DFT results

DFT-r2SCAN predicts that Ag1 Ni1 (space group R-3m) has a net magnetic moment of 0.2 μB per atom.
MACE-MPA-0 (machine-learned potential) gives a two-dimensional (2D) nanosheet of Al1 H1 O2 (+2.4% uniaxial strain in its plane, at right angles to a shortest lattice vector) an energy relative to the unstrained cell of 3.154 meV/atom and a uniaxial stress, positive in tension of 3.049 N/m.
PBE+U gives SeMoO6 (space group P4/mmm) (at 2.5 GPa) a volume of 13 Å³ per atom.
DFT (LDA) gives Ge4SSeTe2 (space group C2/m) a formation energy of -0.2 eV per atom.
PET-OMat-S (machine-learned potential) predicts that MoPdSi (space group F-43m) has a lowest optical phonon at the zone centre (negative if imaginary) of 182.6 cm⁻¹.
DFT-PBE predicts that O6 Sr2 Ti1 Zr1 (space group Fm-3m) (on the lattice of Ba2ZrTiO6) (remark: without LO-TO splitting) has a highest zone-center phonon frequency of 755 cm⁻¹.
DFT-r2SCAN gives C1 Ti1 (space group Fm-3m) (on the lattice of VC) a density of states at the Fermi level of 0.124 states/eV per atom.
SCAN predicts that a two-dimensional (2D) nanosheet of Ni1 O2 (+3% biaxial strain in its plane) has an energy relative to the unstrained cell of 22.68 meV/atom and a mean in-plane stress, positive in tension of 5.652 N/m.
DFT-PBEsol gives C2 Mo1 Si1 (space group P3m1) a bulk modulus of 224 GPa.
DFT-PBEsol gives As3 Ga1 In4 Sb2 (space group Cm) (+1.6% biaxial strain in the (010) plane) a longest distance from Sb to its first shell of neighbours of 2.842 Å and a strain normal to the (010) plane of -1.035 %.
PET-OMat-S (machine-learned potential) gives As1 Co2 Cu2 Sb1 (space group P4mm) a shear modulus (Hill average) of 37.99 GPa, a Young's modulus (Hill average) of 102.7 GPa, an elastic constant C11 of 175.5 GPa, an elastic constant C12 of 69.37 GPa, an elastic constant C13 of 83.73 GPa and an elastic constant C33 of 227.6 GPa.
Experimentally, Hf1 Si1 (Pnma) at ambient pressure has a volume of 16.97 Å³/atom (diffraction). DFT-PBE gives Hf1 Si1 (space group P6₃/mmc) (at 4.5 GPa) a volume of 19 Å³ per atom.
DFT-PBEsol predicts that Fe1 La2 S6 Ti1 (space group Fm-3m) (remark: doubtful) has a density of states within about 0.2 eV of the Fermi level of 0.246 states/eV per atom.
CHGNet 0.3.0 (machine-learned potential) predicts that A-type Y₂O₃ (space group P-3m1) (-2% biaxial strain in the (10-10) plane) has a lowest optical phonon at the zone centre (negative if imaginary) of 125.1 cm⁻¹.
DFT-r2SCAN predicts that O6 Th1 Ti2 (space group C2/c) (+0.5% uniaxial strain along [010]) (remark: doubtful) has a hole mass (harmonic mean over directions) of 2.374 m_e.
MACE-MPA-0 (machine-learned potential) gives Fe2Co2PdNi3 (space group Pmm2) (+1% biaxial strain in the (001) plane) a volume of 12 Å³ per atom.